Compound; Space group; System; Functional; Remark; Result; experimental value
triclinic SbAsTa₂O₈; P1; -; HSE06@PBE; -; calculated band gap 3.76 eV; -
trigonal MgCd₃S₂Se₂; P3m1; -; DFT-PBEsol; -; "lattice constant a 4.198 Å; lattice constant c 13.62 Å"; -
CsSbF6; R-3; (11-20) surface, 7.6 Å film; r2SCAN+D3(BJ); -; calculated smallest direct gap 6.420 eV; -
rhombohedral PbTl₂GeTe₂; R3m; isolated sheet, number of layers: 2; PBE+D3(BJ); -; "mean distance to the nearest neighbour 2.826 Å; height between the outermost atoms 21.61 Å; mean spacing of the layers 12.27 Å"; -
3R-WS2; R3m; -; PBE+D3(BJ); -; volume 17.4 Å³/atom; volume 17.74 Å³/atom (diffraction)
monoclinic indium gallium aluminum antimonide InGaAl₃Sb₅; Cm; -; PET-MAD-S 1.6 (machine-learned potential); -; "shear modulus (Hill average) 25.41 GPa; Young's modulus (Hill average) 64.90 GPa; highest zone-centre vibration of the computed cell 318.7 cm⁻¹; energy of mixing from Ga2Al3Sb5 and In2Al3Sb5 in the Imm2 structure 2.663 meV/atom; Poisson's ratio (Hill average) 0.277; Vickers hardness (empirical estimate) 3.837 GPa"; -
6R-CaSi₂(112̄0) surface; R3̄m; d_slab = 7.7 Å; RPBE; -; work function 3.16 eV; -
rhombohedral SbNiO₃; R3; neutral Sb vacancy defect (Vac(Sb)) (site 2 of 2), cell size N_atoms = 40; r2SCAN+rVV10; doubtful; "net spin moment of the cell 0.098 μB; largest spin moment on one atom 1.633 μB"; -
monoclinic Hf₅C₂N₃; C2/m; S atom occupying a N lattice site (S(N)) (site 2 of 2), 1/9 substitution; DFT-PBEsol; -; density of states within about 0.4 eV of the Fermi level 0.238 states/eV per atom; -
hexagonal Ga₂SeS; P6̄m2; Cl atom occupying a S lattice site (Cl(S)), 1/8 substitution; r2SCAN+rVV10; -; substitution energy 1.05 eV; -
ZnSiO3; Imm2; P substituting for O (site 3 of 4), 1 in 30; HSE06@PBE; -; "calculated widest gap near the Fermi level 1.636 eV; calculated gap between filled and empty levels 1.636 eV; net spin moment of the cell 1 μB; largest spin moment on one atom 0.251 μB"; -
beta-MoGe₂(0 0 1) surface; -; d_slab = 16.4 Å; DFT-PBEsol; -; density of states within about 0.2 eV of the Fermi level 0.518 states/eV per atom; -
antifluorite Li₂Te; -; -; HSE06@PBE; -; calculated smallest direct gap 4.035 eV; -
ullmannite (NiSbS); -; (0 0 1) surface, d_slab = 11.7 Å; DFT (LDA); doubtful: it includes the strain energy of another functional's geometry; surface energy 0.87 J/m2; -
tetragonal SnSiGe₂; P4̄m2; -; DFT (r2SCAN); -; volume 24.8 Å³/atom; -
MgCu2-type ZrW₂; -; Nb atom occupying a W lattice site (Nb(W)), 1/16 substitution; DFT (r2SCAN); -; "lattice constant a 7.648 Å; mean distance from the doped site to its 6 nearest neighbours 2.726 Å; change in volume per atom 0.498 %"; -
HfO2; Pbca; (001) surface, 10.1 Å film; DFT-PBEsol; -; "mean distance to the nearest neighbour 2.040 Å; distance between the film's outermost nuclei 9.309 Å; shortest distance between two atoms 1.953 Å"; -
cubic Nb-Ru-Al compound NbRu₂Al(1 1 0) surface; Fm3̄m; d_slab = 6.5 Å; DFT-PBEsol; -; "mean distance to the nearest neighbour 2.586 Å; distance between the film's outermost nuclei 4.556 Å; shortest distance between two atoms 2.541 Å"; -
rhombohedral indium telluride InTe; R3m; isolated sheet, layer count 1; vdW-DF-cx; -; calculated band gap 1.57 eV; InTe (P63/mmc): band gap 2.1 eV (film, 1 layer, scanning tunnelling spectroscopy)
WC-type MoN(112̄0) surface; P6̄m2; d_slab = 5.7 Å; DFT-PBEsol; -; work function 4.41 eV; MoN (phase not stated): work function 5.33 eV (capacitor top electrode material)
rhombohedral tungsten titanium carbide WTi₃C₄; R3̄m; Mo atom occupying a Ti lattice site (Mo(Ti)) (site 2 of 2), 1/12 substitution; MACE-MPA-0 (machine-learned potential); -; substitution energy 1.41 eV; -
rhombohedral lithium tantalum niobium oxide Li₂TaNbO₆(112̄0) surface; R3̄; d_slab = 10.4 Å; HSE06@PBE; doubtful: the cells may differ in a second way, such as a distortion that only some of them made, so their differences needn't come from the stated change; electron affinity 2.88 eV; -
Ta2TiC3; Immm; neutral Ti-on-Ta antisite, 30-atom cell, from the pure elements; vdW-DF; doubtful: it includes the strain energy of another functional's geometry; formation energy -0.78 eV; -
spinel ZnCr₂S₄; -; -; DFT-PBEsol; -; largest spin moment on one atom 2.719 μB; -